Compound; Space group; System; Functional; Remark; Result; experiment
Cu2Ni; Immm; -; DFT-LDA; doubtful; D(E) averaged from about 0.4 eV below to about 0.4 eV above EF 0.775 states/eV per atom; -
Al4P3As; R3m; (11-20) surface, 5.9 Å film; DFT (PBEsol); -; calculated electronic band gap 0.3 eV; -
ordered Mg0.5Zn0.5Se (11-20) surface; P3m1; 4.1 Å thick film; PBE0@PBE; -; calculated Eg^dir 4.552 eV; -
InGaBP3; P3m1; -; DFT (PBEsol); -; atomic volume 19 Å³/atom; -
α-O4Sr2V (001) surface; I4/mmm; 6.3 Å thick film; r2SCAN meta-GGA; -; "D(E) averaged from about 0.2 eV below to about 0.2 eV above EF 0.371 states/eV per atom; spin polarisation near the Fermi level 95.08 %; maximum spin magnetic moment on a single atom 0.772 μB"; -
ordered Mg1.5Zn0.5In; P-62m; -; r2SCAN meta-GGA; doubtful; D(E) averaged from about 0.4 eV below to about 0.4 eV above EF 0.394 states/eV per atom; -
AlCo2Ta; P4/mmm; -; DFT (PBEsol); -; "single-crystal elastic constant C33 325.2 GPa; single-crystal elastic constant C44 125.0 GPa; isotropic Poisson ratio (VRH) 0.303"; -
Bi4Sb2Se6Te3; -; 2D sheet; MACE-MPA-0 (machine-learned potential); -; heat of formation -0.3 eV/atom; -
tetragonal HfO3Sr; -; Bi_Sr defect, 1 of 8 replaced; r2SCAN meta-GGA; -; substitution energy E_sub 6.9 eV; -
Co; Fm-3m; -; WC; -; "D(E) averaged from about 0.2 eV below to about 0.2 eV above EF 1.137 states/eV per atom; ⟨vF⟩ 3.758 10⁵ m/s; spin polarisation near the Fermi level -72.73 %; maximum spin magnetic moment on a single atom 1.643 μB"; Co (cubic close-packed (fcc), nanocrystalline, Fm-3m): ordered moment = 1.8 μB (film, 21.6 nm, for Co, 300 K, SQUID magnetometry)
AlGaInN3 (001) surface; P2_1; 9.8 Å thick film; DFT-LDA; -; CBM depth below vacuum 4.7 eV; -
Hf2ZrTiO8; Pmmm; -; r2SCAN meta-GGA; -; average bond length from Zr to its 6 closest atoms 2.094 Å; -
ordered GeS0.2Se0.4Te0.4 (010) surface; Cm; 4.0 Å thick film; DFT-LDA; -; CBM depth below vacuum 3.8 eV; -
ordered Ga0.4Al0.6As; P1; Vac_Al× defect (site 3 of 3), vs. pure elements, 30 atoms/cell; DFT (PBEsol); -; E_form 3.7 eV; -
Ga3AlP2Sb2; Cm; -; r2SCAN+D3(BJ)-ATM; -; "calculated largest Eg near the Fermi energy 0.422 eV; calculated E_gap (HOMO-LUMO) 0.422 eV"; -
GeHfO4; P6_3mc; Vac_O× defect (site 2 of 2), 36-atom supercell; r2SCAN meta-GGA; -; "average nearest-neighbor outward relaxation at the defect site -0.334 Å; max. displacement of host atoms 0.442 Å"; -